DFT results

At the DFT-r2SCAN level, CaLaMg2 (P4/mmm) shows a volume of 31.7 Å³ per atom.
At the DFT-r2SCAN level, FeRuP (Pnma) shows a volume of 11.8 Å³ per atom.
At the r²SCAN+rVV10 level, C₆H₇ClO₃ (Pnma, #62) shows a volume of 9.9 Å³ per atom. In experiments on it, the volume is 10.50 Å³/atom (213 K, diffraction).
At the r²SCAN+rVV10 level, SrMgBi₂ (I4/mmm, #139) shows a volume of 31.5 Å³ per atom.
At the DFT-r2SCAN level, La₂Au₃ (Cmcm, #63) shows a volume of 26.0 Å³ per atom.
At the r²SCAN+rVV10 level, LaBi2Cu2O4S2 (I4/mmm) shows a volume of 16.5 Å³ per atom.
At the DFT-r2SCAN level, Ca₂RuN₂ (C2/m, #12) shows a volume of 15.8 Å³ per atom.
According to DFT-r2SCAN, YCo₂Ga (R-3m, #166) has a volume of 18.0 Å³ per atom.
At the DFT-r2SCAN level, Fr₂TaPo₃O₁₂ (R-3m, #166) shows a volume of 17.4 Å³ per atom.
At the DFT-r2SCAN level, Mg₂PdSn (P4/mmm, #123) shows a volume of 19.4 Å³ per atom.
At the DFT-r2SCAN level, Ca₂TiO₄ (P2₁/c, #14) shows a volume of 13.5 Å³ per atom.
At the r²SCAN+rVV10 level, LaGdH₂Cl₄ (P-6m2, #187) shows a volume of 21.4 Å³ per atom.
At the DFT-r2SCAN level, Zr₃Ni₆Si₂ (Im-3m, #229) shows a volume of 13.6 Å³ per atom.
At the r²SCAN+rVV10 level, Rb2Co3Se4 (Fmmm) shows a volume of 23.7 Å³ per atom.
At the DFT-r2SCAN level, La3Ni2Ag4 (C2/m) shows a volume of 22.8 Å³ per atom.
According to DFT-r2SCAN, Ca₃Ni₈In₄ (P6₃mc, #186) has a volume of 17.1 Å³ per atom. When it is measured, the volume is 17.55 Å³/atom (diffraction).
At the DFT-r2SCAN level, Tm₄Ni₁₃C₄ (Cmmm, #65) shows a volume of 12.4 Å³ per atom.
According to DFT-r2SCAN, TaCo3Ga2 (P-3m1) has a volume of 12.5 Å³ per atom.
According to DFT-r2SCAN, MnPdPt₂ (P4/mmm, #123) has a volume of 14.9 Å³ per atom.
According to DFT-r2SCAN, TbDyCu2O4 (P-3m1) has a volume of 15.4 Å³ per atom.
According to DFT-r2SCAN, SrPaF6 (Fm-3m) has a volume of 24.6 Å³ per atom.
According to DFT-r2SCAN, Cu2NiPSe4 (P1) has a volume of 20.2 Å³ per atom.
According to DFT-r2SCAN, NpNi2Ge2 (I4/mmm) has a volume of 16.1 Å³ per atom.
At the DFT-r2SCAN level, CuAg₂Ga₈ (Immm, #71) shows a volume of 17.8 Å³ per atom.